| Compound | Space group | System | Functional | Volume per atom [Å3/atom] | expt. |
|---|---|---|---|---|---|
| HfZr4C4 | #87 | spin polarisation off | r2SCAN | 14.5 | - |
| Si3As2Se3 | #13 | - | r2SCAN+rVV10 | 24.8 | - |
| W2NiC2 | #42 | - | r2SCAN | 10.5 | - |
| Ag2SiO3 | Cmc21 | - | r2SCAN+rVV10 | 13.2 | Ag2SiO3 (P212121): volume 13.35 Å³/atom (diffraction) |
| CaGe2Bi2 | #57 | - | r2SCAN | 28.0 | - |
| Hf2CuSi3 | #62 | - | r2SCAN | 15.6 | - |
| CuZnV2O6 | #9 | - | r2SCAN+U | 12.1 | - |
| HfSn3 | #51 | - | r2SCAN | 24.6 | - |
| T′-La2CuO4 | - | - | HSE06 | 14.3 | La2CuO4 (Cmce): volume 13.63 Å³/atom (diffraction) |
| NbCo2As3 | Pnma | - | r2SCAN+rVV10 | 14.7 | - |
| AuMoN | #162 | - | r2SCAN | 13.0 | - |
| Ti2O3(SO4) | #72 | - | r2SCAN+rVV10 | 11.8 | - |